DFT results

r2SCAN+D3(BJ) predicts that triclinic CH₃F₂NOS in P1̄ ((100)-plane biaxial strain: +2%) has an energy relative to the unstrained cell of 0.454 meV/atom and a mean in-plane stress, positive in tension of 0.311 GPa.
rigid-ion Morse (force field) predicts that tetragonal Ti₂SrBaO₆ in P4/mmm ((001)-plane biaxial strain: +1.6%) has an energy relative to the unstrained cell of 4.429 meV/atom and a mean in-plane stress, positive in tension of 3.466 GPa.
r2SCAN+rVV10 gives monoclinic Al₄CuCo₂ in C2/m a net magnetic moment of 0.32 μB per atom.
MACE-MPA-0 (machine-learned potential) gives tetragonal Al₅Ir₂Ti in I4/mmm a formation energy of -0.63 eV per atom.
hybrid DFT (HSE06) gives orthorhombic Ag₂GeTe₃ in Cmc2₁ ((100)-plane biaxial strain: -4.5%) a lattice constant a of 14.02 Å, a lattice constant b of 7.409 Å, a lattice constant c of 6.961 Å, a density of 6.165 g/cm³, a mean distance to the nearest neighbour of 2.625 Å and a shortest distance from Te to its first shell of neighbours of 2.556 Å.
hybrid DFT (HSE06) gives tetragonal TaPb₂ScO₆ in P4/mmm a calculated band gap of 3.18 eV.
As measured, unstrained Fe3Ge (Pm-3m) has a net moment of 1.65 μB/atom (by magnetisation measurements). PBEsol+SOC predicts that L12 Fe₃Ge (ε_[001] = +2%, uniaxial) has a net magnetic moment of 1.56 μB per atom.
DFT (r2SCAN) gives orthorhombic Zn₂PbSTe₂ in Imm2 a volume of 30.5 Å³ per atom.
DFT (r2SCAN) gives orthorhombic CuNa₂SbS₄ in Amm2 a formation energy of -0.53 eV per atom.
HSE06+D3 gives triclinic C₈H₁₀N₁₄O₄ in P1̄ (+2% equibiaxial strain in (001), other strain components zero) a calculated smallest direct gap of 3.505 eV.
PBEsol+DMFT gives cubic Mn₂MgO₄ in Fd3̄m (constrained to the MgNi₂O₄ lattice) a largest lasting moment of a d shell in the paramagnet of 3.849 μB and a largest instantaneous moment of a d shell of 3.929 μB.
vdW-DF2 predicts that orthorhombic Pb₃BaO₄ in Cmmm has a formation energy of -1.73 eV per atom.
DFT (PBEsol) gives tetragonal Ni₂NbV₃ in P4/mmm a bulk modulus of 201 GPa.
SCAN+rVV10 gives trigonal MoWSeTe₃ in P3m1 a calculated band gap of 0.44 eV.
PET-OMAD-S (machine-learned potential) predicts that monoclinic Bi₄In₂Ba₃ in C2/m has a formation energy of -0.65 eV per atom.
EAM (force field) predicts that TiCo5 in F-43m has a longitudinal speed of sound in a polycrystal of 5.743 km/s, a transverse speed of sound in a polycrystal of 2.904 km/s and an elastic Debye temperature of 418.4 K.
DFT (PBEsol) predicts that TaMn2Ga in Fm-3m has a density of states within about 0.2 eV of the Fermi level of 0.782 states/eV per atom, a mean Fermi velocity of 2.190 10⁵ m/s, a spin polarisation near the Fermi level of -91.56 %, a shear modulus (Hill average) of 105.1 GPa, a Young's modulus (Hill average) of 272.9 GPa and an elastic constant C11 of 318.6 GPa.
r2SCAN+rVV10 gives monoclinic VZrHf₂Se₈ in C2/m a calculated band gap of 0.00 eV.
MACE-MPA-0 (machine-learned potential) predicts that orthorhombic Ag₂Ba in Cmmm has a formation energy of -0.30 eV per atom.
DFT (r2SCAN) predicts that Mg7MnO8 in P4/mmm has an onset of strong absorption (10 per μm) of 5.707 eV, a reflectance at 589 nm of 7.871 %, a refractive index at 589 nm of 1.780, an extinction coefficient at 589 nm of 0.000, a refractive index at 193 nm of 2.068 and an extinction coefficient at 193 nm of 0.294.
DFT (PBEsol) predicts that tetragonal MnTbSb₂ in P4/nmm has a density of states within about 0.2 eV of the Fermi level of 2.290 states/eV per atom, a spin polarisation near the Fermi level of -62.87 % and a largest spin moment on one atom of 5.805 μB.
hybrid DFT (HSE06) gives hexagonal Co₃Nb₂Si in P6₃/mmc a density of states within about 0.4 eV of the Fermi level of 0.688 states/eV per atom.
DFT (PBEsol) predicts that rhombohedral AuLuTe₂ in R3̄m has a formation energy of -0.58 eV per atom.
DFT (PBEsol) predicts that Ba9Ge4O in I4/m (+1.5% uniaxial strain along [001]) has a volume of 35.1 Å³ per atom.